Na4OBr2 (I4/mmm): theory against experiment

Volume: lab: 21.77 Å³/atom (diffraction) | calculated: SevenNet-l3i5 (machine-learned potential) 22.43 Å³/atom; DFT-PBEsol 21.43 Å³/atom; optPBE-vdW 22.03 Å³/atom; the RPA on the volume (on PBEsol's orbitals) 21.18 Å³/atom; DFT-PBE 22.36 Å³/atom; WC 21.6 Å³/atom; DFT-HSE06 21.77 Å³/atom; MACE-MPA-0 (machine-learned potential) 22.41 Å³/atom; r²SCAN+rVV10 20.92 Å³/atom; PET-OMAD-S (machine-learned potential) 21.49 Å³/atom; DFT (LDA) 20.02 Å³/atom; PET-MAD-S 1.6 (machine-learned potential) 21.33 Å³/atom; DFT-r2SCAN 21.33 Å³/atom
Lattice constant a: lab: 4.521 Å (anti-K2NiF4 type) | calculated: DFT-HSE06 4.515 Å; DFT (LDA) 4.395 Å; DFT-PBEsol 4.495 Å
Lattice constant c: lab: 14.908 Å (anti-K2NiF4 type) | calculated: DFT (LDA) 14.51 Å; DFT-PBEsol 14.85 Å; DFT-HSE06 14.95 Å